First-principles data

Crystal, Symmetry, Case, Method, Atomic volume [A^3/atom], experiment
PbTiCa₂O₆, Fm3̄m, -, WC, 13.1, -
LaAgOTe, P3m1, -, MACE-MPA-0 (machine-learned potential), 25.9, -
B2 TiRu, Pm-3m, -, r2SCAN, 14.5, volume 14.42 Å³/atom (diffraction)
ordered Ga₀.₅Al₀.₅P, P4̄m2, +1.6% uniaxial strain along [100], PBE, 21.0, -